DFT results

Calculations on monoclinic Ge₃Si₃C₂ (Pm) (+1.5% biaxial strain in the (001) plane) with HSE06 yield a calculated band gap of 0.00 eV. Calculations on monoclinic TaNbS₄ (Cm) with vdW-DF-cx (remark: doubtful: it includes the strain energy of another functional's geometry) yield an energy of formation of -1.39 eV per atom. With HSE06, we obtain for Mg3ZnSTe3 (R3m) a calculated band gap of 2.47 eV. With PET-OMAD-S (machine-learned potential), we obtain for rhombohedral Sr₃LaAg₄ (R3̄m) a bulk modulus of 36 GPa. With MACE-MPA-0 (machine-learned potential), we obtain for tetragonal In₃CuO (P4/mbm) (remark: doubtful: it relaxed to a cell whose proportions differ from the given one's by over 8%) a bulk modulus of 98 GPa. With GLLB-SC, we obtain for tetragonal SnCl₂F (I4/mmm) (at 2 GPa) a mean electron mass of 0.31 electron masses. With r2SCAN, we obtain for orthorhombic NiGe a volume of 13.3 Å³ per atom. Measurements on NiGe (Pnma) find a volume of 13.40 Å³/atom (diffraction). Calculations on tetragonal Ta₄Fe₅Ge (P4/mmm) with MACE-MPA-0 (machine-learned potential) yield a shear modulus (Hill average) of 67.17 GPa, a Young's modulus (Hill average) of 179.8 GPa, an elastic constant C11 of 243.3 GPa, an elastic constant C12 of 138.5 GPa, an elastic constant C13 of 156.9 GPa and an elastic constant C33 of 289.4 GPa. Calculations on In4SiS4 (Cc) (+2% uniaxial strain along [010]) with PBEsol yield a volume of 24.5 Å³ per atom. With SevenNet-l3i5+D3(BJ) (machine-learned potential), we obtain for monoclinic HfSn₄S₈Se₂ (C2/m) (+1.5% biaxial strain in the (001) plane) a volume of 23.3 Å³ per atom. Calculations on Y3AlTe6 (R-3) with HSE06 yield a calculated smallest direct gap of 1.710 eV. Calculations on tetragonal V₄W₃ (I4/mmm) with PET-OMat-S (machine-learned potential) yield a bulk modulus of 220 GPa.